First-principles data

post-perovskite MgGeO3 (space group Cmcm) / DFT-r2SCAN / bulk modulus K: 190 GPa [experiment: MgGeO3 (ilmenite, R-3): bulk modulus 187 GPa]
Gd₂Cr₃S₁₂ (space group P-1) / DFT-r2SCAN / magnetic moment: 0.00 Bohr magnetons per atom
WO₂ (space group Pbcn) / r2SCAN+U / calculated E_g: 0.37 eV
FeNiIr2 (space group I-4m2) / DFT-r2SCAN / magnetic moment: 1.00 Bohr magnetons per atom